We ran PET-MAD-S 1.6 (machine-learned potential) on LiZrRhSn [F-43m] and found that its longitudinal speed of sound in a polycrystal is 4.859 km/s, its transverse speed of sound in a polycrystal is 2.525 km/s and its elastic Debye temperature is 328.3 K.
We ran SCAN+rVV10 on ordered CdTe0.75S0.25 [P-43m] and found that its volume is 31.9 Å³/atom.
When Zr3W3Ge2Si [P-62m] is calculated with GGA-PBEsol, the volume is 16.8 Å³/atom.
We ran PET-MAD-S 1.6 (machine-learned potential) on Ta2Al3Sn [Fmmm] and found that its lowest optical phonon at the zone centre (negative if imaginary) is -32.79 cm⁻¹.
When NiCo2SiGe [P-6m2] is calculated with r²SCAN, the phonon-limited resistivity at 300 K is 17.7 μΩ cm.
We ran GGA-PBEsol on Cu5Ge [R32] (remark: without LO-TO splitting) and found that its top optical phonon is 249 cm-1.
We ran r²SCAN on SrZrSi2O7 [C2] (on the lattice of SrZrGe2O7) and found that its mean distance to the nearest neighbour is 1.765 Å and its mean distance from the Si site to its 4 nearest neighbours is 1.657 Å.
When ZnAl2Se4 [P-42m] is calculated with WC, the theoretical smallest direct gap is 1.961 eV. Experimentally, ZnAl2Se4 (I-4) has a band gap of 3.5 eV (single crystal, 298 K).
We ran HSE03 on Nb3RuCN2 [Immm] and found that its density of states within about 0.2 eV of the Fermi level is 0.502 states/eV per atom.
We ran HSE on Ba6CoNi2Ge3 [Cm] and found that its net moment is 0.22 μB/atom.
When P2Se [P21/m] (under biaxial strain of -0.75% in the (001) plane) is calculated with r²SCAN+D3(BJ), the lattice constant a is 5.245 Å, the lattice constant b is 3.351 Å, the lattice constant c is 7.461 Å, the density is 3.749 g/cm³, the mean distance to the nearest neighbour is 2.266 Å and the shortest distance from Se to its first shell of neighbours is 2.308 Å.
When ScInS3 [P21/m] is calculated with rVV10, the energy of formation is -1.31 eV/atom.
We ran HSE on D019 Fe3Sn [P63/mmc] and found that its net moment is 2.18 μB/atom. In the lab, Fe3Sn (P63/mmc) shows a saturation moment per atom of 1.7 μB (single crystal, 2 K, SQUID magnetometry).
When ZrPdSn [F-43m] is calculated with MS1, the theoretical band gap is 0.57 eV.
We ran HSE on ordered Cs0.5Rb0.5LiSnS2 [Cm] (remark: doubtful: it relaxed to a cell whose proportions differ from the given one's by over 8%) and found that its volume is 29.6 Å³/atom.
When Nb2V3Al [R-3m] is calculated with HISS, the volume is 14.9 Å³/atom.